DFT results

PET-OMat-S (machine-learned potential) predicts that a two-dimensional (2D) nanosheet of S6 Sn1 Ti1 V1 (-1% biaxial strain in its plane) has an energy relative to the unstrained cell of 1.786 meV/atom and a mean in-plane stress, positive in tension of -0.837 N/m.
r2SCAN predicts that Cr3 Fe8 O16 Zn1 (#115) has a magnetic moment of 1.0 μB/atom.
EAM (force field) gives Mo3 Ta1 Ti2 (#65) (+1% biaxial strain in the (001) plane) a volume of 17 Å³/atom.
r2SCAN gives Ge1 Hf1 N2 (#123) a lowest optical phonon at the zone centre (negative if imaginary) of -211.6 cm⁻¹.
PBE predicts that As1 P1 Ta2 (#44) (-0.75% biaxial strain in the (001) plane) has a longest distance from As to its first shell of neighbours of 2.621 Å and a strain normal to the (001) plane of 0.740 %.
PET-MAD-S 1.6 (machine-learned potential) gives Cd4 Se1 Te3 (#215) a volume of 34 Å³/atom.
PBEsol gives Mn6 Sn6 Y1 (#191) a density of 8.512 g/cm³, a mean distance to the nearest neighbour of 2.725 Å, a lattice constant a of 5.371 Å, a lattice constant c of 8.830 Å and a mean distance from the Y site to its 20 nearest neighbours of 3.305 Å. Experimentally, Mn6 Sn6 Y1 (P6/mmm) has a = 5.54, c = 9.02 Å (HfFe6Ge6-type hexagonal, 300 K, x-ray diffraction).
PBE predicts that Li16Nb2N8O (R-3) (+0.75% biaxial strain in the (11-20) plane) has an energy relative to the unstrained cell of 0.522 meV/atom and a mean in-plane stress, positive in tension of 1.213 GPa.
PBE predicts that Ga6AlSb7 (R3m) (+1.6% uniaxial strain along [0001]) has an energy relative to the unstrained cell of 1.939 meV/atom and a uniaxial stress, positive in tension of 1.365 GPa.
PBE gives Al1 Mg1 (#123) a density of 2.213 g/cm³ and a mean distance to the nearest neighbour of 3.007 Å.
PBEsol predicts that Co3 Ni2 Si10 (#12) (-1% uniaxial strain along [001]) has a lattice constant a of 6.534 Å, a lattice constant b of 3.779 Å, a lattice constant c of 15.39 Å, a density of 5.075 g/cm³, a mean distance to the nearest neighbour of 2.277 Å and a shortest distance from Si to its first shell of neighbours of 2.247 Å.
PET-MAD-S 1.6+D3(BJ) (machine-learned potential) gives Al1 N2 Y1 (#123) a formation energy of -1.3 eV/atom.
revTPSS gives Ge3 N4 (#220) a calculated band gap of 1.6 eV.
vdW-DF-C09 gives In2 O3 (#164) a calculated band gap of 0.5 eV. Experimentally, In2 O3 (Ia-3) has a band gap of 2.7 eV.
MACE-MPA-0 (machine-learned potential) predicts that Hf1 N2 Zr1 (#123) (+1.6% biaxial strain in the (001) plane) has a volume of 12 Å³/atom.
LDA predicts that Fe6 Pd5 Pt1 (#123) (-2.4% uniaxial strain along [100]) has a density of states within about 0.4 eV of the Fermi level of 0.838 states/eV per atom, a spin polarisation near the Fermi level of -49.30 % and a largest spin moment on one atom of 2.867 μB.